DFT results

Task: estimate the RPBE result for N substituting for O (next to 1 Al, 1 Cd and 2 In) in CdInAlO4 (Imma) (1 in 16) (remark: doubtful: it includes the strain energy of another functional's geometry).
Answer: substitutional energy 4.68 eV

Q: What does PBEsol give for a (001) slab of Ag (silver) (ca. 8 Å thick)?
A: The density of states within about 0.2 eV of the Fermi energy is 0.291 states/eV per atom.

Q: What does PBEsol give for the (0001) surface of Sc3Cd (P63/mmc) (10.4 Å film) (remark: doubtful: it includes the strain energy of another functional's geometry)?
A: The surface energy is 1.32 J/m².

Task: estimate the PBEsol result for an isolated sheet of GaSe (gallium selenide).
Answer: E_vac − E_CBM 3.78 eV

Task: estimate the r2SCAN result for the beta-NiAl (110) surface (22.5 Å thick).
Answer: work function 4.86 eV
Experimentally, the (110) surface of NiAl (Pm-3m) has a work function of 4.81 eV (CsCl structure (B2), (110) face, photoemission low-energy cutoff).

Task: estimate the PBEsol result for neutral V_Al in wurtzite aluminum nitride (biaxial ε_∥ = +1% on (0001), 36 atoms/cell).
Answer: M_tot per cell 3 μ_B and largest atomic spin magnetic moment 0.430 μ_B

Task: estimate the PBEsol result for rock-salt scandium nitride.
Answer: volume per atom 11.1 Å³/atom
Experiment gives it a volume of 11.46 Å³/atom (diffraction).

Task: estimate the PBEsol result for neutral V_Hf (site 2 of 2) in Hf2GeSiO8 (I-4) (24-atom simulation cell).
Answer: mean outward relaxation of the nearest neighbours around the defect 0.197 Å and largest displacement of a host atom 0.462 Å